First-principles data

When Ag2CoCu (space group Ama2) (+1% axial strain in the [010] direction) is calculated with DFT (PBEsol), the volume is 14.0 Å3/atom.

We ran PET-OMAD-S (machine-learned potential) on Ba2O6PbZr (space group P4/mmm) (P4/mmm configuration, 33% heteroatomic pairs) and found that its volume is 15.2 Å3/atom.

When VFe (space group Pm-3m) (-1% biaxial strain in the (001) plane) is calculated with DFT (PBEsol), the volume is 11.4 Å3/atom. In experiments on unstrained VFe (Pm-3m), the volume is 12.32 Å³/atom (diffraction).

We ran r2SCAN meta-GGA on MgPbSeTe (space group P3m1) and found that its volume is 36.7 Å3/atom.

We ran PET-MAD-S 1.6 (machine-learned potential) on rhombohedral Al4C3 (space group R-3m) and found that its volume is 11.5 Å3/atom. Experimentally, it has a volume of 11.42 Å³/atom (diffraction).

When CrTaN2 (space group R-3m) is calculated with DFT (PBEsol), the volume is 9.4 Å3/atom.

We ran EAM (force field) on MoCoAl10 (space group R-3) (remark: doubtful: it relaxed to a cell whose proportions differ from the given one's by over 8%) and found that its volume is 16.3 Å3/atom.

When ordered In0.5Ga0.5Se (space group P-3m1) ((0001) biaxial strain, ε = +2.4%) is calculated with r2SCAN+rVV10, the volume is 27.9 Å3/atom.

We ran MACE-MPA-0 (machine-learned potential) on zinc-blende ScN (space group F-43m) and found that its volume is 14.7 Å3/atom. Experiment gives ScN (Fm-3m) a volume of 10.94 Å³/atom (diffraction).

We ran CHGNet 0.3.0 (machine-learned potential) on CoAl (cobalt aluminide) (space group R-3m) and found that its volume is 13.1 Å3/atom.

We ran DFT (PBEsol) on CaCH2O3Cl (space group C2/m) (-1% biaxial strain in the (001) plane) and found that its volume is 11.4 Å3/atom. When unstrained CaCH2O3Cl (C2/m) is measured, the volume is 11.88 Å³/atom (diffraction).

When Ti2MoAlC2 (space group P63mc) (-3% biaxial strain in the (11-20) plane) is calculated with DFT (PBE), the volume is 11.9 Å3/atom.